| Formula | Symmetry | System | experimental value | Functional | Average volume per atom [Å^3/atom] |
|---|---|---|---|---|---|
| MgScCu4 | No. 216 | uniaxial [111] strain of +2% | - | OFR2 | 14.3 |
| Mg2SeTe | No. 166 | - | - | WC | 23.5 |
| NbCuSn | No. 194 | - | - | HSE06 | 16.9 |
| Ti2Pt2Pd2InAl | No. 115 | - | - | PBEsol | 15.5 |
| TiAu2Zn | No. 225 | - | - | r2SCAN | 16.2 |
| Ca2Sc2O5 | No. 12 | - | - | MACE-MPA-0 (machine-learned potential) | 13.3 |
| 4H-Ag | P63/mmc | +1% biaxial strain in the (0001) plane | unstrained Ag (P63/mmc): volume = 18.04 Å³/atom (diffraction) | LDA | 16.2 |
| InGa3As4 | No. 25 | (010) in-plane biaxial strain of -0.5% | - | LDA | 23.3 |
| MgV2Rh3 | P4/mmm | - | - | PBEsol | 13.8 |
| In4NPAs2 | No. 82 | - | - | GFN1-xTB (tight binding) | 24.2 |
| CdMg3Se4 | Pmm2 | - | - | HSE12 | 26.8 |
| GeSiO4 | No. 65 | (001) in-plane biaxial strain of +1% | - | GAM | 9.0 |